Q: What does TPSSh give for Mo<sub>Ga</sub> in chalcopyrite CGSe (with 25% molybdenum) (remark: doubtful)?
A: The calculated largest gap near E<sub>F</sub> is 0.427 eV and the calculated gap between the highest occupied and lowest unoccupied levels is 0.427 eV.
Experimentally, undoped CuGaSe2 (chalcopyrite, I-42d) has a band gap of 1.7 eV (298 K).

Task: estimate the vdW-DF-cx result for CuInSn [P4<sub>2</sub>/mmc].
Answer: calculated band gap E<sub>g</sub> 0.00 eV

Task: estimate the DFT (r2SCAN) result for Pb substituting for Sn (site 4 of 4) in Ag9Cu3Sn4 [Pm] (1 in 8).
Answer: unit-cell parameter a 5.961 angstrom, cell length b 4.687 angstrom, c-axis lattice parameter 10.22 angstrom, ⟨d⟩ from the doped site to its 12 NNs 3.030 angstrom and change in average atomic volume 0.858 %

Task: estimate the HISS result for the (110) surface plane of FrRbMnF<sub>6</sub> [F-43m] (9.4 Å thick film).
Answer: VBM depth below vacuum 10.32 eV

Q: What does r²SCAN+SOC give for a neutral Zn interstitial in Hf2Au8Zn [C2/m] (33-atom cell, from the pure elements) (remark: doubtful: it includes the strain energy of another functional's geometry)?
A: The defect formation energy is 0.39 eV.

Task: estimate the DFT-PBEsol result for RbKPb<sub>2</sub>I<sub>6</sub> [R3].
Answer: calculated largest gap near E<sub>F</sub> 1.876 eV and calculated gap between the highest occupied and lowest unoccupied levels 1.876 eV

Task: estimate the HISS result for the (001) surface plane of YZr<sub>5</sub>Zn<sub>6</sub> [Immm] (14.1 Å thick film).
Answer: calculated band gap E<sub>g</sub> 0.00 eV

Task: estimate the DFT-PBEsol result for the (10-10) surface plane of ZrPdSi [P-62m] (11.4 Å thick film).
Answer: γ<sub>surf</sub> 2.50 J/m^2

Task: estimate the optPBE-vdW result for NpAl<sub>3</sub> [Pm-3m].
Answer: maximum atom-resolved spin moment 3.794 μB
In experiments on NpAl3 (Pm-3m), the ordered moment is 1.3 μB (for Np, roughly, at a low temperature, by neutron diffraction and Mössbauer spectroscopy, on a polycrystal).

Task: estimate the PET-MAD-S 1.6 (machine-learned potential) result for Ca<sub>3</sub>InN<sub>3</sub> [P6<sub>3</sub>/m].
Answer: volume per atom 17.2 Å3/atom

Q: What does r²SCAN+SOC give for VSn2O6 [C2/m]?
A: The maximum atom-resolved spin moment is 1.023 μB and the highest atom-resolved orbital moment m<sub>L</sub> in absolute value is 0.018 μB.

Q: What does DFT (r2SCAN) give for the (11-20) surface plane of ScCuIn [P6<sub>3</sub>/mmc] (6.7 Å thick film)?
A: The γ<sub>surf</sub> is 1.48 J/m^2.

Q: What does hybrid DFT (HSE06) give for CaMnF<sub>6</sub> [C2/m]?
A: The volume per atom is 16.0 Å3/atom.

Q: What does DFT-PBEsol give for a (100)-oriented slab of Y<sub>5</sub>P<sub>4</sub>S (film thickness ~9 Å, {310}-oriented with respect to the parent cubic axes, La in place of the outermost Y)?
A: The work function φ is 2.95 eV.

Q: What does hybrid DFT (HSE06) give for Ga<sub>In</sub> in Mg<sub>4</sub>Ag<sub>3</sub>In [P4/mmm] (1 out of 4)?
A: The substitution energy is -0.03 eV.

Q: What does hybrid DFT (HSE06) give for the (110) surface of La4Sc [I4/mmm] (7.7 Å film)?
A: The work function φ is 2.77 eV.